Simulation summary

CCdSeZr (P3m1, No. 156) (+1% uniaxial strain along [0001]) was studied in DFT (r2SCAN), where its energy relative to the unstrained cell equals 0.412 meV/atom and its uniaxial stress, positive in tension equals 0.561 GPa. Within DFT (r2SCAN), TiV2 (Fd-3m) (-0.75% uniaxial strain along [111]) is found to have a density of states within about 0.2 eV of the Fermi level of 2.700 states/eV per atom, an energy relative to the unstrained cell of -0.230 meV/atom and a uniaxial stress, positive in tension of 0.552 GPa. Within DFT-PBE, Ta2Nb4C3 (C2/m) (C2/m order with 39% unlike pairs) is found to have a density of states within about 0.2 eV of the Fermi level of 0.335 states/eV per atom and an energy relative to the C2/m order with 50% unlike pairs of -0.302 meV/atom. AlTaW₄Zr₂ (P4/mmm, No. 123) was studied in SCAN (remark: doubtful: it includes the strain energy of another functional's geometry), where its formation energy equals 0.21 eV/atom. ordered Hf₀.₅Zr₀.₅STe₀.₅Se₀.₅ (Pm, No. 6) (-3.6% biaxial strain in the (001) plane, other dimensions held) was studied in PBE+D3(BJ), where its mean distance to the nearest neighbour equals 2.589 Å, its shortest distance from S to its first shell of neighbours equals 2.489 Å and its longest distance from S to its first shell of neighbours equals 2.547 Å. L21-AlNi₂Ti was studied in DFT (LDA), where its density of states within about 0.2 eV of the Fermi level equals 0.834 states/eV per atom and its mean Fermi velocity equals 3.120 10⁵ m/s. BeCd₅S₃Se₃ (P3m1, No. 156) was studied in MACE-MPA-0 (machine-learned potential), where its formation energy equals -0.62 eV/atom. BaBi₂Pb (P4/mmm, No. 123) was studied in WC, where its density of states within about 0.2 eV of the Fermi level equals 0.668 states/eV per atom. Within PBE+D3(BJ), PtS₄Sn (P2/m, No. 10) (-2% biaxial strain in the (001) plane) (remark: doubtful) is found to have an electron effective mass of 0.38 m_e. Within MACE-MPA-0 (machine-learned potential), ordered Ta₁.₅Nb₁.₅Al₂ (Amm2, No. 38) (remark: without LO-TO splitting) is found to have a highest zone-center phonon of 439 cm-1. ordered InTe₀.₅Se₀.₅ (Cm, No. 8) was studied in B3LYP (remark: doubtful: it includes the strain energy of another functional's geometry), where its energy relative to the Cm order with 48% unlike pairs equals 9.691 meV/atom. Within HSE06@PBE, Al₄As₆GaIn (C222, No. 21) (+1.2% biaxial strain in the (001) plane) is found to have a calculated smallest direct gap of 1.780 eV. Within HSE06@PBE, GeN₂OSi (Cm, No. 8) (+2% biaxial strain in the (001) plane, other dimensions held) is found to have a calculated band gap of 4.86 eV. Within DFT-PBEsol, Ge3Si3N8 (C2) (-0.8% biaxial strain in the (001) plane) is found to have an electron effective mass of 0.39 m_e. polar orthorhombic zirconia was studied in GW (G0W0 from PBEsol), where its calculated band gap equals 5.37 eV. In the lab, ZrO2 (phase not stated) shows a band gap of 5.8 eV. Within DFT-PBEsol, aluminum phosphate (AlPO₄) (I4̄, No. 82) (-1.2% uniaxial strain along [110]) is found to have a volume of 15.6 Å³/atom. As measured, unstrained AlPO4 (P3121) has a volume of 12.86 Å³/atom (diffraction). ordered SrZr₀.₅Ti₀.₅O₃ (Amm2, No. 38) was studied in rigid-ion Morse (force field) (remark: doubtful), where its volume equals 13.3 Å³/atom. Within DFT-PBEsol, a two-dimensional structure of S₆Sn₂Ti (+0.75% biaxial strain in its plane) is found to have a mean distance to the nearest neighbour of 2.496 Å, a height between the outermost atoms of 2.941 Å, a shortest distance from Ti to its first shell of neighbours of 2.448 Å and a longest distance from Ti to its first shell of neighbours of 2.472 Å. BiO₆Pb₂Ta (Fm3̄m, No. 225) was studied in SevenNet-l3i5 (machine-learned potential) (remark: without LO-TO splitting), where its highest zone-center phonon equals 785 cm-1. Within DFT-PBE, GdNiRuSi₂ (I4̄m2, No. 119) (+2.25% uniaxial strain along [001]) is found to have a lattice constant a of 3.962 Å, a lattice constant c of 10.30 Å, a density of 7.669 g/cm³, a mean distance to the nearest neighbour of 2.508 Å, a shortest distance from Si to its first shell of neighbours of 2.365 Å and a longest distance from Si to its first shell of neighbours of 2.565 Å. FeCo2Pd (C2/m) was studied in EAM (force field), where its volume equals 12.1 Å³/atom. Sb₃ScSeTe₂ (R3m, No. 160) (-2% biaxial strain in the (10-10) plane) was studied in PET-OMat-S (machine-learned potential), where its energy relative to the unstrained cell equals 2.851 meV/atom and its mean in-plane stress, positive in tension equals -0.734 GPa. C₄NbTa₂W (P6̄m2, No. 187) (-1% biaxial strain in the (0001) plane) was studied in SCAN, where its density of states within about 0.2 eV of the Fermi level equals 0.610 states/eV per atom. Within DFT-PBEsol, tantalum phosphide (TaP) (P6̄m2, No. 187) (on the lattice of MoP) is found to have a lowest optical phonon at the zone centre (negative if imaginary) of 420.3 cm⁻¹.